Simulation summary

Cu6Hg3As4S12 (space group R3), -3% uniaxial strain along [0001]
functional: PET-MAD-S 1.6+D3(BJ) (machine-learned potential)
cell volume per atom: 20 Å³ per atom
experimental value: unstrained Cu6Hg3As4S12 (R3): volume 20.31 Å³/atom (diffraction)

Ta2W2S5Se3 (space group Cm), +3% biaxial strain in the (100) plane
functional: optB88-vdW
cell volume per atom: 21 Å³ per atom

Y3Sc2Ga3N8 (space group Cm)
functional: r²SCAN+rVV10
remark: doubtful
hole conductivity effective mass (directional harmonic mean): 1.994 mₑ

PbReS2Se2 (space group P3m1)
functional: DFT-LDA
DOS near EF (about ±0.2 eV): 0.789 states/eV per atom

Ba1 O6 Sr1 Zr2 (space group Fm-3m, No. 225)
functional: DFT (PBE)
calculated minimum direct energy gap: 3.123 eV

Al4 As3 In3 P4 (space group R3m, No. 160)
functional: MACE-MPA-0 (machine-learned potential)
C44: 26.72 GPa
Poisson's ratio νH in the Hill approximation: 0.315
Vickers hardness HV from an empirical formula: 4.799 GPa
longitudinal sound velocity vl (polycrystalline): 5.474 km/s
polycrystalline shear wave velocity: 2.842 km/s
Debye temperature derived from elastic moduli: 327.6 K

Ag6 Ga1 Sb1 (space group Pmm2, No. 25)
functional: DFT (PBEsol)
bulk modulus B0: 103 GPa

Mo1 Se4 Ta1, two-dimensional crystal
functional: r2SCAN meta-GGA
work function φ: 5.6 eV

TaRuO4 (space group P21/c)
functional: DFT (PBEsol)
net magnetization: 0.0 μ_B/atom

Rb2CsScF6 (space group I4/m)
functional: DFT (PBEsol)
E_f: -3.3 eV per atom

In3P2As (space group P3m1)
functional: DFT (PBE)
bulk modulus B0: 55 GPa

beta-Si3N4
functional: PET-OMAD-S+D3(BJ) (machine-learned potential)
cell volume per atom: 10 Å³ per atom
experimental value: volume 10.42 Å³/atom (diffraction)

Cu1 O4 Sn3 (space group P4mm, No. 99), under biaxial strain of +3% in the (001) plane
functional: r²SCAN+rVV10
DOS near EF (about ±0.2 eV): 0.222 states/eV per atom
strain energy: 18.45 meV per atom
average in-plane normal stress (+ tensile, − compressive): 5.937 GPa

CrMoO6, sheet
functional: HSEsol
remark: doubtful
electron affinity (EA): 7.4 eV

Ni1 Te2 Zr6 (space group P-62m, No. 189), under biaxial strain of -1.6% in the (10-10) plane
functional: SevenNet-l3i5 (machine-learned potential)
cell volume per atom: 21 Å³ per atom

Sn4BNS2 (space group P-3m1)
functional: DFT (PBEsol)
E_f: 0.1 eV per atom

cubic BaTiO3, uniaxial strain ∥ [110]: -0.5%
functional: DFT (PBEsol)
lowest Γ-point phonon frequency excluding acoustic modes (imaginary reported as negative): -201.2 cm⁻¹

HfSTe, sheet, +0.75% biaxial strain in its plane
functional: DFT (PBEsol)
electron affinity (EA): 5.3 eV

Al1 Ga1 In1 Sb3 (space group P3m1, No. 156)
functional: PET-OMat-S (machine-learned potential)
remark: without LO-TO splitting
ω_max(Γ): 301 cm⁻¹

Co2 Ge1 V1 (space group Fm-3m, No. 225), at 4 GPa
functional: r2SCAN meta-GGA
DOS near EF (about ±0.2 eV): 0.681 states/eV per atom
average electron speed at the Fermi level: 2.215 10⁵ m/s
spin polarization near the Fermi level: 99.98 %
highest spin moment of any atom: 1.157 Bohr magnetons

ordered Ge2.5Si0.5N4 (space group Pm, No. 6), under biaxial strain of -3.6% in the (001) plane
functional: PET-OMat-S (machine-learned potential)
cell volume per atom: 12 Å³ per atom

ordered Hf0.5Ti0.5Ge (space group Pmma, No. 51)
functional: WC
DOS near EF (about ±0.2 eV): 0.478 states/eV per atom

C1 Ge3 Hf2 Si2 (space group Fmm2, No. 42)
functional: PET-OMat-S (machine-learned potential)
cell volume per atom: 19 Å³ per atom

Ba1 Hf2 O6 Sr1 (space group P4/mmm, No. 123)
functional: PET-OMAD-S (machine-learned potential)
cell volume per atom: 14 Å³ per atom